DFT results

When ordered Ga0.75Al0.25P in Cm is calculated with r2SCAN, the ρ_calc is 3.678 g cm⁻³, the average nearest-neighbor distance ⟨dNN⟩ is 2.360 angstrom, the cell parameter a is 14.32 angstrom, the lattice constant b is 3.848 angstrom, the c lattice constant is 6.662 angstrom and the conventional-cell β is 117.7 deg.
When Pd2AlSn in P21/c (uniaxially strained by -1.6% along [001]) is calculated with BLYP, the D(E) averaged from about 0.4 eV below to about 0.4 eV above EF is 0.288 states/eV per atom.
When ScHfAu4 in C2/m is calculated with AM05, the D(E) averaged from about 0.2 eV below to about 0.2 eV above EF is 0.227 states/eV per atom.
When Ca4BiTe2Br in Cmme is calculated with r2SCAN, the directionally averaged hole effective mass (harmonic mean) is 0.323 m_0 and the energy relative to the ordered I4/mmm structure is 17.43 meV atom⁻¹.
We ran PBEsol+DMFT on PtCo3Ni in R3m (uniaxially strained by +0.75% along [010]) and found that its largest paramagnetic-state d-shell local moment at long times is 1.046 μB, its maximum equal-time d-shell moment is 1.714 μB and its mass enhancement m*/m is 2.506.
When MgIrLi2 in I4/mmm is calculated with LDA, the c11 is 96.03 GPa, the c12 is 114.7 GPa, the c13 is 61.58 GPa, the c33 is 61.02 GPa and the c44 is 46.73 GPa.
When ordered Sn0.5Ge0.5O2 in Cmmm ((100) plane strained biaxially by -1.2%) is calculated with CHGNet 0.3.0+D3(BJ) (machine-learned potential), the E_strained − E_unstrained is 4.124 meV atom⁻¹ and the direction-averaged in-plane stress σip (positive for tension) is -5.267 GPa.
We ran PET-OMat-S+D3(BJ) (machine-learned potential) on C18H4Cl4As4S4 in P-1 (uniaxially strained by +3% along [001]) and found that its atomic volume is 15.7 Å3/atom.
We ran PBEsol on Bi2InS4Cl in C2/m and found that its elastic Debye temperature θD is 250.1 K.
We ran r2SCAN on Co6GaAl5 in Cmmm and found that its formation energy per atom is -0.48 eV/atom.
We ran vdW-DF on W2CoAg in Pmm2 (P = 8 GPa) and found that its D(E) averaged from about 0.2 eV below to about 0.2 eV above EF is 0.800 states/eV per atom and its average vF is 3.387 10⁵ m/s.
When CaO2 in Pa-3 is calculated with HSE06, the formation energy per atom is -1.99 eV/atom. Measurements on CaO2 (I4/mmm) find a formation enthalpy of -652.7 kJ/mol (298 K).
When CsVSe2 in C2/c (in the ferromagnetic phase) is calculated with PBEsol, the cell parameter a is 7.562 angstrom, the lattice constant b is 12.64 angstrom, the c lattice constant is 5.737 angstrom, the ρ_calc is 4.461 g cm⁻³, the average nearest-neighbor distance ⟨dNN⟩ is 2.674 angstrom and the conventional-cell β is 111.9 deg.
We ran MS-PBEl on ordered Mg0.5Cd0.5CoNiIn in P-4m2 and found that its D(E) averaged from about 0.2 eV below to about 0.2 eV above EF is 0.489 states/eV per atom, its spin polarization near EF is -19.00 % and its maximum local spin moment is 1.441 μB.
We ran r2SCAN on AuIn2 in Pnma ((010) plane strained biaxially by +2%) and found that its calculated electronic band gap is 0.00 eV. Experimentally, unstrained AuIn2 (Fm-3m) has a band gap of 0 eV (a metal, no gap).
When In2NSb in R3m (+3% shear strain between [0001] and [11-20]) is calculated with r2SCAN, the average nearest-neighbor distance ⟨dNN⟩ is 2.349 angstrom, the minimum distance from Sb to its nearest neighbors is 2.749 angstrom and the longest center-to-vertex distance in the Sb coordination polyhedron is 2.920 angstrom.